Benchmark for C6H6As2Cl4N2 (P-1)

Volume. Calculations give 14.49 Å³/atom with r²SCAN+rVV10. Measurements give 15.34 Å³/atom (293 K, diffraction).